DFT results

CsAgPo (P4/nmm, No. 129) (biaxial ε∥ = +1%, (001) plane) was studied in r2SCAN (remark: without LO-TO splitting), where its highest Γ-point phonon frequency equals 84 cm⁻¹. TiGeO4 (I-4m2, No. 119) (biaxial ε∥ = -2.4%, (001) plane) was studied in PBEsol (remark: without LO-TO splitting), where its highest Γ-point phonon frequency equals 806 cm⁻¹. rock-salt BaO (Fm-3m) (-1% biaxial strain in the (001) plane) was studied in PBEsol (remark: doubtful: two programs disagree under PBEsol; without LO-TO splitting), where its highest Γ-point phonon frequency equals 122 cm⁻¹. Experimentally, unstrained BaO (Fm-3m) has a highest zone-centre phonon of 146 cm⁻¹ (infrared TO mode). dicobalt carbide (Co2C) (Pnnm, No. 58) (+2.4% axial strain along [100] at fixed cross-section) was studied in r2SCAN (remark: without LO-TO splitting), where its highest Γ-point phonon frequency equals 672 cm⁻¹. Na2LiInI4 (I4/mmm) was studied in PBEsol (remark: without LO-TO splitting), where its highest Γ-point phonon frequency equals 251 cm⁻¹. Within PBEsol, Pd3PtAg2S6 (P-3m1, No. 164) (at 16 gigapascals) (remark: without LO-TO splitting) is found to have a highest Γ-point phonon frequency of 385 cm⁻¹. Within PBEsol, Ru4Ni2AlIn5 (I4/mmm) (remark: without LO-TO splitting) is found to have a highest Γ-point phonon frequency of 261 cm⁻¹. CaCuAl (I4/mmm) was studied in PBEsol (remark: without LO-TO splitting), where its highest Γ-point phonon frequency equals 344 cm⁻¹. Within PBEsol, silica (SiO2) (C2, No. 5) (-0.75% [100] uniaxial strain) (remark: without LO-TO splitting) is found to have a highest Γ-point phonon frequency of 1177 cm⁻¹. In the lab, unstrained SiO2 (P42/mnm) shows a highest zone-centre phonon of 966.2 cm⁻¹ (Raman). ZrHf2S2Se4 (C2, No. 5) was studied in rVV10 (remark: without LO-TO splitting), where its highest Γ-point phonon frequency equals 290 cm⁻¹. Within PBEsol, ordered Ba0.5Ca0.5PdO3 (Amm2, No. 38) (remark: without LO-TO splitting) is found to have a highest Γ-point phonon frequency of 629 cm⁻¹. double perovskite Ba2LuNbO6 was studied in PBEsol (remark: without LO-TO splitting), where its highest Γ-point phonon frequency equals 802 cm⁻¹. Zn3TeS2 (I212121, No. 24) (biaxial ε∥ = +3%, (001) plane) was studied in PBEsol (remark: without LO-TO splitting), where its highest Γ-point phonon frequency equals 304 cm⁻¹. Within r2SCAN, TaFePtPd (I-4m2, No. 119) (biaxial ε∥ = +2%, (001) plane) (remark: without LO-TO splitting) is found to have a highest Γ-point phonon frequency of 185 cm⁻¹. Au3Cu (I4/mmm) was studied in PBEsol (remark: without LO-TO splitting), where its highest Γ-point phonon frequency equals 165 cm⁻¹. Within PBEsol, CuFeSb (P4/nmm, No. 129) (remark: without LO-TO splitting) is found to have a highest Γ-point phonon frequency of 253 cm⁻¹.